{"compound": "PbSe", "system": "2D sheet", "method": "r2SCAN meta-GGA", "CBM depth below vacuum [eV]": 2.93}
{"compound": "2H-GaS", "system": "2D sheet, 2 layers", "method": "r²SCAN+D4", "CBM depth below vacuum [eV]": 3.84}
{"compound": "CsCl-type CsI (110)", "system": "15.9 Å film", "method": "DFT-LDA", "CBM depth below vacuum [eV]": 1.79, "expt.": "CsI (Pm-3m): electron affinity 0.1 eV"}
{"compound": "ordered InAs0.5Sb0.5 (100)", "space_group": "Pmn2_1", "system": "6.8 Å film", "method": "HSEsol", "CBM depth below vacuum [eV]": 4.32}
{"compound": "PtS2", "system": "2D sheet", "method": "HSE06@PBE", "CBM depth below vacuum [eV]": 4.37}
{"compound": "ZnSiN2 (11-20)", "space_group": "P3m1", "system": "9.1 Å film", "method": "DFT (PBE)", "CBM depth below vacuum [eV]": 3.94}
{"compound": "ZnP2", "system": "(001) surface slab, about 14 Å thick, with Sb for the outermost P", "method": "PBE+D3(BJ)", "CBM depth below vacuum [eV]": 3.09}
{"compound": "orthorhombic GeSe", "system": "2D sheet, 2 layers", "method": "DFT (PBE)", "CBM depth below vacuum [eV]": 3.50, "expt.": "GeSe (Pnma): electron affinity 4.27 eV (ionisation energy less the band gap)"}